DFT results

## Sr4MgO5 (I4/m)
MACE-MPA-0 (machine-learned potential) results
lowest q = 0 optical phonon frequency ν_opt (minus sign if imaginary): -210.7 cm-1

## V3Sb2 (R-3m)
DFT-PBEsol results
density of states within about 0.2 eV of the Fermi energy: 0.897 states/eV per atom

## PuIn3 (P4/mmm), +2.4% biaxial (001) strain at constant perpendicular cell length
DFT-r2SCAN results
remark: not the ground state
magnetic moment: 0.00 μB per atom

## Na4Y2ScInS8 (C2/m), biaxially strained by +3% in the (100) plane
TASK results
E_onset (α = 10 μm⁻¹): 3.631 eV
reflectance R at λ = 589 nm: 14.64 %
589 nm refractive index: 2.239
imaginary part of the refractive index at 589 nm: 0.000
193 nm refractive index: 2.039
imaginary part of the refractive index at 193 nm: 0.878

## Pt3SSe3Te2 (Cm), biaxially strained by +1% in the (001) plane
DFT-PBEsol results
a-axis length: 20.04 Å
unit-cell edge length b: 3.864 Å
c-axis lattice parameter: 4.915 Å
density ρ: 9.682 g/cm3
mean nearest-neighbor separation: 2.524 Å
minimum distance from S to its nearest neighbors: 2.390 Å

## W2CrMn (Fm-3m)
DFT-PBEsol results
incompressibility: 309 GPa

## Mo2CrPtN (P4/mmm)
DFT-PBEsol results
lowest q = 0 optical phonon frequency ν_opt (minus sign if imaginary): -95.02 cm-1

## silver orthothioarsenite (R3c)
MACE-MPA-0 (machine-learned potential) results
volume per atom: 22.4 A^3/atom
lab value: volume = 20.85 Å³/atom (63 K, diffraction)

## Ba3SiO (Pm-3m)
revTPSS results
E_form: -1.27 eV atom⁻¹

## Bi4SSeTe4 (R3m)
DFT (LDA) results
calculated minimum direct band gap: 0.183 eV

## NaCaLaBr6 (P3)
DFT-r2SCAN results
volume per atom: 28.3 A^3/atom

## Zr2WTi2C5 (R-3m)
r2SCAN+D3(BJ)-ATM+SOC results
density of states within about 0.4 eV of the Fermi energy: 0.230 states/eV per atom

## Ag5Cu4Ge2Sb (P3m1)
DFT-PBEsol results
E_form: 0.12 eV atom⁻¹

## C15H7Cl2N4O2 (P2_1/c), at p = 2 GPa
HSE12s results
calculated minimum direct band gap: 0.483 eV
hole conductivity effective mass (directional harmonic mean): 0.803 m_e

## SnZn4Se2Te3 (R3m)
DFT-HSE06 results
calculated band gap: 0.00 eV

## C5FeO5 (C2/c), at p = 1 GPa
PET-OMat-S+D3(BJ) (machine-learned potential) results
volume per atom: 14.4 A^3/atom
lab value: C5FeO5 (C2/c) at ambient pressure: volume = 16.01 Å³/atom (diffraction)

## WAlO4 (C2/m), +3% biaxial (100) strain at constant perpendicular cell length
r2SCAN-L results
remark: doubtful
hole conductivity effective mass (directional harmonic mean): 6.101 m_e

## Sr6MoW3O18 (R3)
DFT-PBEsol results
E_form: -2.70 eV atom⁻¹

## MgHf2Pt4Zn (R-3m)
DFT-HSE06 results
lowest q = 0 optical phonon frequency ν_opt (minus sign if imaginary): -34.37 cm-1

## AuGeSb (F-43m)
PET-OMat-S (machine-learned potential) results
E_form: 0.03 eV atom⁻¹

## Co2AgCuAl6 (P3m1), at 12 GPa
PBEsol+DMFT results
largest long-lived d-shell local moment in the paramagnetic state: 0.103 μB
largest instantaneous d-shell moment m_inst: 1.289 μB
ratio of the quasiparticle effective mass to the band mass: 1.182

## C26H26Br2N2Te3 (P-1)
HSE06+D3(BJ) results
E_form: 0.04 eV atom⁻¹

## AlYAg2 (Fm-3m)
WC results
volume per atom: 19.2 A^3/atom

## Mn2Ni5Co (P3m1)
DFT-r2SCAN results
magnetic moment: 1.58 μB per atom